| Crystal | Symmetry | System | Theory | Remark | Heat of formation [eV/atom] | expt. |
|---|---|---|---|---|---|---|
| boron subarsenide (B6As) | - | - | GGA-PBE | - | -0.17 | - |
| AlGaNAs | Cm, no. 8 | Cm ordered phase, 56% dissimilar pairs | PET-OMAD-S (machine-learned potential) | - | -0.35 | - |
| GaAlN2 | P3m1, no. 156 | - | LDA | - | -1.29 | - |
| Mo4S2SeTe5 | P3m1, no. 156 | - | SevenNet-0 (machine-learned potential) | doubtful: it includes the strain energy of another functional's geometry | -0.48 | - |
| RbV2O5 | Pmmn | - | GGA-PBEsol | - | -2.41 | - |
| InGa3O6 | R-3 | R-3 order with 12% unlike pairs | PBE+D3 | doubtful: it includes the strain energy of another functional's geometry | -1.80 | - |
| Bi4NO4I | C2/m, no. 12 | - | MACE-MPA-0 (machine-learned potential) | - | -0.77 | - |
| PbGeSeTe | P4/mmm, no. 123 | - | SCAN | doubtful: it includes the strain energy of another functional's geometry | -0.17 | - |
| PtRu2GaAl2 | Cmmm, no. 65 | - | PET-OMat-S (machine-learned potential) | - | -0.71 | - |
| Ag2MgHgAs2S6 | P1, no. 1 | - | PET-OMat-S (machine-learned potential) | - | -0.32 | - |
| Sn3CO8 | Cmmm | - | SevenNet-l3i5 (machine-learned potential) | - | -0.87 | - |
| In2O3 | C2/m, no. 12 | - | GGA-PBEsol | - | -1.56 | In2O3 (Ia-3): formation enthalpy -925.8 kJ/mol (298 K, Kubaschewski thermochemical tables) |
| Ca2HfSnO6 | P4/mmm, no. 123 | - | rSCAN | doubtful: it includes the strain energy of another functional's geometry | -2.92 | - |
| ZrTi3O8 | C222, no. 21 | - | GGA-PBE | doubtful: it includes the strain energy of another functional's geometry | -3.11 | - |
| HfTaN | Pm, no. 6 | - | GGA-PBEsol | - | -1.24 | - |
| HfAlB4 | Pmmm, no. 47 | - | PET-OMat-S (machine-learned potential) | - | -0.45 | - |
| Zr2SSe3 | P3m1, no. 156 | - | PET-OMat-S (machine-learned potential) | doubtful: it includes the strain energy of another functional's geometry | -1.23 | - |
| MgCo3O4 | Pm, no. 6 | - | GGA-PBEsol | - | -1.14 | - |
| HfNbN2 | C2/m, no. 12 | - | PET-MAD-S 1.6 (machine-learned potential) | - | -1.59 | - |
| HfZrTi2O8 | P2, no. 3 | - | LDA | doubtful: it includes the strain energy of another functional's geometry | -3.62 | - |
| pyrite-type PtAs2 | - | - | PBE+D3(BJ) | - | -0.53 | formation enthalpy -176 kJ/mol, or -0.607 eV per atom (give or take 0.051, at 298 K, from decomposition pressures by torsion effusion) |
| Li3In2 | P-3m1, no. 164 | - | GGA-PBE | - | -0.18 | Li3In2 (R-3m): formation enthalpy -130.5 kJ/mol (298 K, solution calorimetry in liquid tin) |
| LiGaNCl | R3m | - | LDA | doubtful: it includes the strain energy of another functional's geometry | -1.01 | - |
| SnSi2 | P3m1, no. 156 | - | r²SCAN | - | 0.19 | - |